According to HSEsol+SOC, Ti5Ta [P-62m, No. 189] has a calculated band-gap energy of 0.00 eV. According to MACE-MPA-0 (machine-learned potential), ordered Sn0.6Si0.4 [I41/amd, No. 141] has a Voigt–Reuss–Hill shear modulus of 17.42 GPa, a Hill-averaged Young's modulus of 47.27 GPa, a C11 of 72.63 GPa, a C12 of 37.14 GPa, a C13 of 48.95 GPa and a C33 of 84.77 GPa. At the LDA (VWN) level, Hf2Ta2C3N [Pmmm, No. 47] shows a calculated band-gap energy of 0.00 eV. According to DFT-LDA, Ca3Zn5O8 [P3m1, No. 156] has an average electron effective mass of 0.26 m0. At the BLYP+D3(BJ) level, SrO2 [C2/c, No. 15] shows a volume of 15.5 Å³/atom. Experiment gives SrO2 (I4/mmm) a volume of 13.76 Å³/atom (diffraction). At the GGA-PBEsol level, Ca2VNi2 [C2/m, No. 12] shows a volume of 18.9 Å³/atom. According to PBEsol+DMFT, LaBiRuAlO6 [R3, No. 146] has a largest lasting magnetic moment of any d shell in the paramagnetic regime of 0.895 Bohr magnetons and a max. instantaneous d moment of 1.365 Bohr magnetons. At the r²SCAN+D3(BJ) level, Rb2Cu2SSe [Amm2, No. 38] shows a static ε_r of 6.8.